Calculated properties

crystal	symmetry	system	functional	remark	result	experiment
triclinic hilgardite (Ca2H2B5O10Cl)	#1	neutral Va_O defect (site 2 of 10), periodic cell with 40 atoms	TASK	-	calculated width of the largest electronic gap close to E_F 5.957 eV; calculated gap between the highest occupied and lowest unoccupied levels 5.957 eV	-
zinc blende magnesium selenide	#216	Pt_Mg defect, 1 out of 27	DD-r2SCANH	doubtful	calculated width of the largest electronic gap close to E_F 1.759 eV; calculated gap between the highest occupied and lowest unoccupied levels 1.759 eV	undoped MgSe (zinc blende, F-43m): band gap 4.05 eV (300 K)
YAlO3	Pnma	-	HISS	-	calculated width of the largest electronic gap close to E_F 8.386 eV; calculated gap between the highest occupied and lowest unoccupied levels 8.386 eV	-
tetragonal TlCuSe	#129	neutral Se_Tl defect, periodic cell with 24 atoms	rev-vdW-DF2	-	calculated width of the largest electronic gap close to E_F 0.208 eV; calculated gap between the highest occupied and lowest unoccupied levels 0.000 eV	TlCuSe (P4/nmm): band gap 0.56 eV (polycrystal, doped, Arrhenius fit of Hall carrier density)
orthorhombic WSSe	#62	neutral Va_S defect, periodic cell with 24 atoms	SCAN	-	calculated width of the largest electronic gap close to E_F 0.603 eV; calculated gap between the highest occupied and lowest unoccupied levels 0.603 eV	WSSe (P3m1): optical gap 1.9 eV (film, 1 layer, 0 K, photoluminescence)
monoclinic SnPS3	#14	As_P defect, 1 out of 8	HSE06	doubtful: the cells may differ in a second way, such as a distortion that only some of them made, so their differences needn't come from the stated change	calculated width of the largest electronic gap close to E_F 2.865 eV; calculated gap between the highest occupied and lowest unoccupied levels 2.865 eV	-
orthorhombic BaSn2Te3	#26	-	MS1	-	calculated width of the largest electronic gap close to E_F 0.569 eV; calculated gap between the highest occupied and lowest unoccupied levels 0.569 eV	-
mullite-type Bi2Al4O9	-	-	HLE16	-	calculated width of the largest electronic gap close to E_F 3.991 eV; calculated gap between the highest occupied and lowest unoccupied levels 3.991 eV	-
rhombohedral RbYIn2Cl6	#146	neutral H_i defect, periodic cell with 30 atoms	DD-RSH-CAM	doubtful	calculated width of the largest electronic gap close to E_F 2.345 eV	-
trigonal SrMnTeO6	#149	neutral Kr_i defect, periodic cell with 27 atoms	r²SCAN	-	calculated width of the largest electronic gap close to E_F 1.836 eV; calculated gap between the highest occupied and lowest unoccupied levels 1.836 eV	-
LiIO3	P3	Cd substituting for Li, 1 in 6	r2SCAN+rVV10	-	calculated width of the largest electronic gap close to E_F 3.683 eV; calculated gap between the highest occupied and lowest unoccupied levels 0.000 eV	undoped LiIO3 (P63): band gap 4.37 eV (298 K)
monoclinic YScInN3	#5	-	OFR2	-	calculated width of the largest electronic gap close to E_F 1.629 eV; calculated gap between the highest occupied and lowest unoccupied levels 1.629 eV	-
beta-selenium dioxide	#26	-	B3PW91	-	calculated width of the largest electronic gap close to E_F 5.483 eV; calculated gap between the highest occupied and lowest unoccupied levels 5.483 eV	-
trigonal WMoSTe3	#156	-	PBE0	-	calculated width of the largest electronic gap close to E_F 1.071 eV; calculated gap between the highest occupied and lowest unoccupied levels 1.071 eV	-
trigonal silicon carbide (SiC)	#156	-	AM05	-	calculated width of the largest electronic gap close to E_F 1.617 eV; calculated gap between the highest occupied and lowest unoccupied levels 1.617 eV	SiC (phase not stated): band gap 3.0 eV (indirect, at low temperature)
orthorhombic CaSn2S4	#40	neutral Va_S defect (2-fold site), periodic cell with 28 atoms	HSE06	-	calculated width of the largest electronic gap close to E_F 1.988 eV; calculated gap between the highest occupied and lowest unoccupied levels 1.988 eV	-